Simulation summary

SnGeTe2 in R-3m by r2SCAN -> mean atomic volume 29.4 Å³/atom
Zn2SeTe in P2 by PBEsol -> mean atomic volume 22.6 Å³/atom
TiPt₃Si₃Ge in No. 6, -2% [010] uniaxial strain by PET-MAD-S 1.6 (machine-learned potential) -> mean atomic volume 15.5 Å³/atom
LiMgPtSn in No. 216 by PBEsol -> mean atomic volume 16.5 Å³/atom [measured: volume 16.36 Å³/atom (diffraction)]
PdNi3Si4 in R3 by PBE -> mean atomic volume 12.3 Å³/atom
VMo₂Si₆ in No. 69, +3% equibiaxial strain in (100) by PBE -> mean atomic volume 14.0 Å³/atom
TaNb2N3 in Amm2 by PBEsol -> mean atomic volume 10.6 Å³/atom
PbSiCSn in No. 156, P = 2 GPa by rev-vdW-DF2 -> mean atomic volume 20.3 Å³/atom
Ge₅C₃ in No. 215 by r2SCAN -> mean atomic volume 14.4 Å³/atom
Ge₅As₃ in No. 221 by PET-OMAD-S (machine-learned potential) -> mean atomic volume 19.1 Å³/atom
SrSiSb in R3 by AM05 -> mean atomic volume 29.3 Å³/atom
FePtPdNi in No. 47 by PBE -> mean atomic volume 13.7 Å³/atom
MoCr₃Si₄ in No. 146 by MACE-MPA-0 (machine-learned potential) -> mean atomic volume 13.2 Å³/atom
Ga₂AlAs₂Sb in No. 156, +0.5% [112̄0] uniaxial strain by PBEsol -> mean atomic volume 24.7 Å³/atom
ordered Al₀.₅In₀.₅Sb in No. 216 by LDA -> mean atomic volume 30.7 Å³/atom
L10-ordered MnGa, +0.5% equibiaxial strain in (001) by PBEsol -> mean atomic volume 13.0 Å³/atom